Computed values

At the HSE06@PBE level, the (11-20) surface of CdZnS2 [R3m] (4.0 Å film) shows a calculated band gap of 3.40 eV.
According to HSE06@PBE, the (100) surface of HfGeO4 [I-4m2] (7.7 Å film) has a calculated band gap of 4.26 eV.
According to HSE03, magnesium oxide (MgO) has a calculated band gap of 5.87 eV. As measured, MgO (Fm-3m) has a band gap of 7.8 eV (rock-salt, approximate).
At the PBEsol level, Si₂CGe(100) surface [Pmn2₁, No. 31] (8.1 Å film) shows a calculated band gap of 0.22 eV.
According to LDA (VWN), LuAl₃(0001) surface [P6₃/mmc, No. 194] (9.2 Å film) has a calculated band gap of 0.00 eV. In experiments on bulk LuAl3 (Pm-3m), the band gap is 0 eV (a metal, no gap).
At the HSE06 level, BaSrScTaO6 [F-43m] shows a calculated band gap of 4.68 eV.
According to HSE06@PBE, BaSrF₄ [P4/nmm, No. 129] has a calculated band gap of 8.75 eV.
At the r2SCAN level, the (001) surface of calcium iodide (CaI₂) [Pnnm, No. 58] (11.4 Å film) shows a calculated band gap of 4.01 eV. Measurements on bulk CaI2 (P-3m1) find a band gap of 6.0 eV.
At the r2SCAN level, 4H-zinc selenide(10-10) surface [P6₃mc, No. 186] (10.3 Å film) shows a calculated band gap of 1.92 eV. As measured, bulk ZnSe (F-43m) has a band gap of 2.58 eV (298 K, direct).
According to LDA, germanium (Ge) has a calculated band gap of 0.00 eV.
At the LDA level, TiPBr [P3m1, No. 156] shows a calculated band gap of 1.18 eV.
At the HSE06@PBE level, the (0001) surface of A-type Lu2O3 [P-3m1] (5.7 Å film) shows a calculated band gap of 5.31 eV. When bulk Lu2O3 (cubic, Ia-3) is measured, the band gap is 5.8 eV.
At the PBE0 level, Cu₃TaS₂Te₂ [Cmm2, No. 35] shows a calculated band gap of 2.72 eV.
At the HSE06 level, a nanosheet of In₈Se₄Te₃S shows a calculated band gap of 2.09 eV.
At the PBE level, CuPt-ordered InGaSb₂(11-20) surface (6.8 Å film) shows a calculated band gap of 0.18 eV. Measurements on bulk Ga0.5In0.5Sb (alloy, F-43m) find a band gap of 0.34 eV.
At the LDA level, the (100) surface of KZn2Ga2 [P4/nmm] (6.7 Å film) shows a calculated band gap of 0.00 eV.
According to HSE06@PBE, Al₃P₂As(010) surface [Imm2, No. 44] (17.8 Å film) has a calculated band gap of 1.68 eV.
At the WC level, orthorhombic barium hydride(100) surface (13.3 Å film) shows a calculated band gap of 2.64 eV.
According to PBEsol+U, the (100) surface of WTiO4 [I-4m2] (5.9 Å film) has a calculated band gap of 0.00 eV.
At the HSE06 level, the (110) surface of galena (lead sulfide) (4.2 Å film) shows a calculated band gap of 2.46 eV. Experimentally, bulk PbS (Fm-3m) has a band gap of 0.4 eV (298 K).
At the PBE level, the (010) surface of tantalum pentoxide (Ta₂O₅) [Cmmm, No. 65] (13.1 Å film) shows a calculated band gap of 1.00 eV. As measured, bulk Ta2O5 (phase not stated) has a band gap of 3.9 eV.
According to PBEsol, Al₂SiO₅(001) surface [Cmcm, No. 63] (4.5 Å film) has a calculated band gap of 2.81 eV. In experiments on bulk Al2SiO5 (Pnma), the band gap is 9.1 eV (single crystal, XPS valence edge plus core-level electron energy loss onset).
According to HSE06, a sheet of SnSSe [C2/m] (2 layers) has a calculated band gap of 1.61 eV. Experiment gives SnSSe (alloy, P-3m1) a band gap of 1.59 eV (nanostructure, diffuse reflectance).
According to HSE06@PBE, the (10-11) surface of carbon (C) [R-3, No. 148] (13.4 Å film, hydrogen-capped) has a calculated band gap of 3.68 eV. Experimentally, bulk C (phase not stated) has a band gap of 5.5 eV (293 K, insulating carbon).